Calculated properties

formula; space group; case; functional; remark; volume [Å³ per atom]; lab value
LuInSn₂; P4/nmm, #129; -; PET-OMAD-S (machine-learned potential); -; 24.1; -
Zr₂Ta₃Cr; R3̄m, #166; -1.2% [11̄00] uniaxial strain; DFT (PBEsol); -; 18.4; -
TiCo₅; F4̄3m, #216; (001) biaxial strain, ε = +0.75%; DFT-LDA; -; 11.0; -
Ta2Nb5; I4/mmm; -1% biaxial strain in the (001) plane; DFT (r2SCAN); -; 17.8; -
AgAlGeO₄; C2, #5; -; DFT (PBEsol); -; 14.2; -
tetragonal palladium(II) fluoride; -; input structure in space group 58, Pnnm; PET-MAD-S 1.6 (machine-learned potential); -; 13.4; volume = 13.87 Å³/atom (diffraction)
Ti₂InN MAX phase; -; -; DFT (PBEsol); -; 14.0; -
ε-bismuth oxide; -; +2% [100] uniaxial strain; DFT (PBEsol); -; 17.8; unstrained Bi2O3 (Pccn): volume = 17.62 Å³/atom (293 K, diffraction)
CdCuZn₂O₄; P2/m, #10; -; DFT (r2SCAN); -; 10.7; -
Pt₃SeS₃Te₂; P3m1, #156; P3m1 atomic arrangement with 17% mixed pairs; rev-vdW-DF2; -; 20.4; -
PdCu₄Ag₂In₂; C2/m, #12; -; DFT (PBEsol); -; 14.9; -
Zr₂VGe₆; C222, #21; -; hybrid DFT (HSE06); -; 16.7; -
Hf₂PtNiSi₄; Pm, #6; (001) biaxial strain, ε = +0.75%; AM05; -; 14.6; -
NaAgH2S2; Pm; -; DFT (r2SCAN); -; 17.8; -
dibarium trisilicate; P2₁, #4; (001) biaxial strain, ε = -1.5%; DFT (PBEsol); doubtful: the cell isn't fully relaxed; 15.2; unstrained Ba2Si3O8 (P21): volume = 15.67 Å³/atom (diffraction)
fluorite-type PtAl2; Fm-3m; -; LAK; -; 17.3; volume = 17.20 Å³/atom (diffraction)
YOF; P63/mmc; -; SevenNet-0 (machine-learned potential); -; 14.1; YOF (R-3m): volume = 13.10 Å³/atom (diffraction)
Co₃CuAl₃; R3m, #160; +3% [0001] uniaxial strain; DFT (r2SCAN); doubtful; 12.7; -
Ag₂Nb₂SeS₅; Cm, #8; at 3 gigapascals; DFT (r2SCAN); -; 18.9; -
EuCo₄P₃; P4/mmm, #123; (001) biaxial strain, ε = -2%; SevenNet-l3i5 (machine-learned potential); -; 13.8; -
TiCoPtAl; Pmma; +1.5% uniaxial strain along [010]; DFT (r2SCAN); -; 13.8; -
BaGe₇P₁₂; R3̄, #148; (0001) biaxial strain, ε = -2%; DFT (PBEsol); -; 20.5; -
ordered Sn₀.₅Ge₁.₅C₃; I4̄m2, #119; -; PET-OMAD-S (machine-learned potential); -; 11.3; -
Ti₄NiRh; P4/mmm, #123; (001) biaxial strain, ε = -1%; DFT (PBEsol); -; 14.3; -